Simulation summary

Calculations on Cu4MnSe4 in I-42m with PBEsol yield a bulk modulus of 75 GPa.
Calculations on CsRbHOCl in Cm with PBEsol yield a bulk modulus of 16 GPa.
Calculations on FeCo5Ni12 in Cmmm with MEAM (force field) yield a bulk modulus of 199 GPa.
With PET-OMat-S (machine-learned potential), we obtain for Y2Sc2Ag3Hg5 in P1 a bulk modulus of 67 GPa.
With MACE-MPA-0 (machine-learned potential), we obtain for Bi8O8TeS3 in C2/m a bulk modulus of 72 GPa.
Calculations on In4Se3S in P3m1 with vdW-DF-C09 yield a bulk modulus of 33 GPa.
With PET-OMat-S (machine-learned potential), we obtain for ZnCd3Hg6S2Te8 in Cm a bulk modulus of 37 GPa.
With SevenNet-0 (machine-learned potential), we obtain for Y3Sc2InN6 in Cmmm a bulk modulus of 177 GPa.
Calculations on ScMoC2 in P63/mmc with PET-MAD-S 1.6 (machine-learned potential) yield a bulk modulus of 245 GPa.
Calculations on CdAlSbSe in R3m with PBEsol yield a bulk modulus of 52 GPa.
With PET-OMAD-S (machine-learned potential), we obtain for Sc4PtCu2Ga in R-3m a bulk modulus of 101 GPa.
With PET-OMat-S (machine-learned potential), we obtain for Sc2ZrNiCu2AlGa2 in Amm2 a bulk modulus of 105 GPa.
Calculations on Ba2MgAl2As4 in C2/m with MACE-MPA-0 (machine-learned potential) yield a bulk modulus of 46 GPa.
Calculations on ZrAuAl in F-43m with MACE-MPA-0 (machine-learned potential) yield a bulk modulus of 105 GPa.
With rVV10, we obtain for SnZrO3 in R-3 a bulk modulus of 41 GPa.
Calculations on NaCl-type potassium hydride with PBEsol yield a bulk modulus of 15 GPa. When it is measured, the bulk modulus is 15.6 GPa (powder, high-pressure X-ray diffraction).